Calculations on RbMgCl3 (Pm-3m) (+1% biaxial strain in the (110) plane) with PBEsol (remark: without LO-TO splitting) yield a highest phonon wavenumber at q = 0 (without LO–TO splitting) of 274 cm⁻¹.
With r2SCAN, we obtain for SnCdRbCsCl6 (R3) (remark: without LO-TO splitting) a highest phonon wavenumber at q = 0 (without LO–TO splitting) of 265 cm⁻¹.
With WC, we obtain for Ti3AlC (Pm-3m) (remark: without LO-TO splitting) a highest phonon wavenumber at q = 0 (without LO–TO splitting) of 714 cm⁻¹.
Calculations on Ga3Y6Zn2Si (I4mm) with PBEsol (remark: without LO-TO splitting) yield a highest phonon wavenumber at q = 0 (without LO–TO splitting) of 251 cm⁻¹.
With HSE06, we obtain for Cu3Ge (Pm-3m) (remark: without LO-TO splitting) a highest phonon wavenumber at q = 0 (without LO–TO splitting) of 209 cm⁻¹.
Calculations on PdLaGeC (P4/nmm) with MACE-MPA-0 (machine-learned potential) (remark: without LO-TO splitting) yield a highest phonon wavenumber at q = 0 (without LO–TO splitting) of 584 cm⁻¹.
With Stillinger-Weber (force field), we obtain for Hg3ZnS3Te (Pmn2_1) (remark: without LO-TO splitting) a highest phonon wavenumber at q = 0 (without LO–TO splitting) of 413 cm⁻¹.
Calculations on Pt2PdZrSc2 (C2/c) with r2SCAN (remark: without LO-TO splitting) yield a highest phonon wavenumber at q = 0 (without LO–TO splitting) of 233 cm⁻¹.
With PBEsol, we obtain for Cu3V (Fm-3m) (remark: without LO-TO splitting) a highest phonon wavenumber at q = 0 (without LO–TO splitting) of 264 cm⁻¹.
With PET-OMAD-S (machine-learned potential), we obtain for PtRuW2 (P4/mmm) (remark: without LO-TO splitting) a highest phonon wavenumber at q = 0 (without LO–TO splitting) of 210 cm⁻¹.
With PET-OMat-S (machine-learned potential), we obtain for RbCdP (P63/mmc) (remark: without LO-TO splitting) a highest phonon wavenumber at q = 0 (without LO–TO splitting) of 251 cm⁻¹.
With N12, we obtain for Na6OTe2 (Fm-3m) (remark: without LO-TO splitting) a highest phonon wavenumber at q = 0 (without LO–TO splitting) of 416 cm⁻¹.
With r2SCAN, we obtain for SrLiP (P-6m2) (remark: without LO-TO splitting) a highest phonon wavenumber at q = 0 (without LO–TO splitting) of 426 cm⁻¹.
Calculations on Pb4MgS5 (R3m) with r2SCAN (remark: without LO-TO splitting) yield a highest phonon wavenumber at q = 0 (without LO–TO splitting) of 361 cm⁻¹.
Calculations on cubic BaZrO3 (Pm-3m) (-1% uniaxial strain along [001]) with r2SCAN (remark: without LO-TO splitting) yield a highest phonon wavenumber at q = 0 (without LO–TO splitting) of 522 cm⁻¹. In the lab, unstrained BaZrO3 (cubic perovskite, Pm-3m) shows a highest zone-centre phonon of 516 cm⁻¹ (single crystal, infrared reflectivity with Kramers-Kronig analysis).
Calculations on Ga3BiSe4Te2 (Cm) with rVV10 (remark: without LO-TO splitting) yield a highest phonon wavenumber at q = 0 (without LO–TO splitting) of 258 cm⁻¹.
Calculations on Cd2GaZr (I4/mmm) (with the lattice vectors of ZrGaTl2) with r2SCAN (remark: without LO-TO splitting) yield a highest phonon wavenumber at q = 0 (without LO–TO splitting) of 161 cm⁻¹.
Calculations on AgLaCaS3 (P2_1/m) with r2SCAN (remark: without LO-TO splitting) yield a highest phonon wavenumber at q = 0 (without LO–TO splitting) of 288 cm⁻¹.
Calculations on KLi2P (R-3m) with PBEsol (remark: without LO-TO splitting) yield a highest phonon wavenumber at q = 0 (without LO–TO splitting) of 460 cm⁻¹.
With PBEsol, we obtain for Zn2CdS2Te (Imm2) (remark: without LO-TO splitting) a highest phonon wavenumber at q = 0 (without LO–TO splitting) of 291 cm⁻¹.
Calculations on MgCd2HgS4 (Pm) (-2.4% uniaxial strain along [001]) with r2SCAN (remark: without LO-TO splitting) yield a highest phonon wavenumber at q = 0 (without LO–TO splitting) of 344 cm⁻¹.
With PBEsol, we obtain for β-ZrSi (remark: without LO-TO splitting) a highest phonon wavenumber at q = 0 (without LO–TO splitting) of 406 cm⁻¹.
With HISS, we obtain for Ga2CoV (P4/mmm) (remark: without LO-TO splitting) a highest phonon wavenumber at q = 0 (without LO–TO splitting) of 299 cm⁻¹.
Calculations on MgCdZn3Te5 (R3m) with HSE06 (remark: without LO-TO splitting) yield a highest phonon wavenumber at q = 0 (without LO–TO splitting) of 280 cm⁻¹.
Calculations on AlAgS2 (P3m1) (-1.5% (0001) biaxial strain) with PBEsol (remark: without LO-TO splitting) yield a highest phonon wavenumber at q = 0 (without LO–TO splitting) of 459 cm⁻¹.
Calculations on tiemannite (HgSe) (-0.5% uniaxial strain parallel to [111]) with Stillinger-Weber (force field) (remark: without LO-TO splitting) yield a highest phonon wavenumber at q = 0 (without LO–TO splitting) of 217 cm⁻¹. In the lab, unstrained HgSe (F-43m) shows a highest zone-centre phonon of 133 cm⁻¹ (90 K, Raman scattering).
Calculations on Al2CuPt3 (P3m1) (+3.6% (0001) biaxial strain) with HSE06 (remark: without LO-TO splitting) yield a highest phonon wavenumber at q = 0 (without LO–TO splitting) of 379 cm⁻¹.
Calculations on Cu2Ru (P-3m1) with PBEsol (remark: without LO-TO splitting) yield a highest phonon wavenumber at q = 0 (without LO–TO splitting) of 246 cm⁻¹.
Calculations on FrCs2I3Br6 (C2/m) with PBEsol (remark: without LO-TO splitting) yield a highest phonon wavenumber at q = 0 (without LO–TO splitting) of 180 cm⁻¹.
With PBEsol, we obtain for AlScLa2O6 (P-6m2) (remark: without LO-TO splitting) a highest phonon wavenumber at q = 0 (without LO–TO splitting) of 688 cm⁻¹.
Calculations on Na2KCsTe2 (P-3m1) with r2SCAN (remark: without LO-TO splitting) yield a highest phonon wavenumber at q = 0 (without LO–TO splitting) of 171 cm⁻¹.
Calculations on Al2In3N3As2 (R3m) (under 1.5 GPa pressure) with PET-OMat-S (machine-learned potential) (remark: without LO-TO splitting) yield a highest phonon wavenumber at q = 0 (without LO–TO splitting) of 631 cm⁻¹.